Formula & Symmetry & Case & Method & Remark & Result & observed \\
\hline
PdGa2Br4Cl2 & I4/mmm & - & DFT (r2SCAN) & doubtful & m$_{h}$* (harmonic average over directions) 1.018 m_e & - \\
Au$_{2}$Cu$_{2}$SnBi & Fmm2, #42 & - & DFT (r2SCAN) & - & DOS within ~0.4 eV of E$_{F}$ 0.326 states/eV per atom & - \\
MnTiF$_{6}$ & Fm$\bar{3}$m, #225 & - & optB88-vdW & - & computed VBM–CBM gap 1.22 eV & - \\
Pd2Cu13 & P-1 & -1.5% biaxial strain in the (001) plane & DFT (r2SCAN) & - & computed VBM–CBM gap 0.00 eV & - \\
C$_{10}$H$_{10}$F$_{6}$ClN$_{2}$P & C2/m, #12 & +4.5% [100]/[010] shear strain & r²SCAN+rVV10 & doubtful & m$_{h}$* (harmonic average over directions) 6.899 m_e & - \\
Ni$_{3}$Fe & Pmmn, #59 & - & DFT (PBEsol) & - & maximum distance from Ni to its first-shell neighbors 2.487 Å & - \\
MgTiF$_{6}$ & P$\bar{3}$1c, #163 & -1.5% strain applied along the [0001] axis & hybrid DFT (HSE06) & - & volume 12.5 Å³ per atom & - \\
Sr5CaHg4 & P4/mmm & - & OFR2 & doubtful: it includes the strain energy of another functional's geometry & enthalpy of formation -0.43 eV/atom & - \\
AuCu$_{2}$GaTe$_{4}$ & Pmm2, #25 & - & DFT (r2SCAN) & - & DOS within ~0.4 eV of E$_{F}$ 0.532 states/eV per atom; total energy with respect to the I$\bar{4}$2m-ordered phase 4.503 meV atom⁻¹ & - \\
In$_{3}$GaAl$_{2}$N$_{6}$ & Cm, #8 & - & DFT (r2SCAN) & - & crystallographic density D$_{x}$ 5.892 g/cc; mean nearest-neighbour (NN) spacing 1.963 Å; lattice parameter a 11.59 Å; unit cell dimension b 6.618 Å; lattice constant c 9.959 Å; angle β between the conventional lattice vectors a and c 125.4 deg & - \\
B2 PtAl & Pm$\bar{3}$m, #221 & - & AM05+SOC & - & volume 14.3 Å³ per atom & - \\
ordered ZnS$_{0.5}$Se$_{0.5}$ & Cm, #8 & +1% strain applied along the [100] axis & HSE06@PBE & - & computed VBM–CBM gap 2.67 eV & - \\
Fe$_{2}$CoPd & P$\bar{6}$m2, #187 & at the lattice parameters of Fe$_{2}$CoNi & DFT (r2SCAN) & - & net magnetization 1.84 μB per atom & - \\
Lu$_{2}$Ni$_{2}$O$_{7}$ & Fd$\bar{3}$m, #227 & - & AM05 & - & computed VBM–CBM gap 0.30 eV & - \\
C$_{7}$H$_{10}$O$_{5}$ & P2$_{1}$, #4 & - & rVV10 & - & volume 8.7 Å³ per atom & volume 8.64 Å³/atom (293 K, diffraction) \\
C$_{10}$H$_{8}$ & P2$_{1}$/c, #14 & 0.5 GPa & MACE-MPA-0+D3(BJ) (machine-learned potential) & doubtful: it relaxed to a cell whose proportions differ from the given one's by over 8% & volume 9.3 Å³ per atom & C10H8 (P21/c) at ambient pressure: volume 9.50 Å³/atom (80 K, diffraction) \\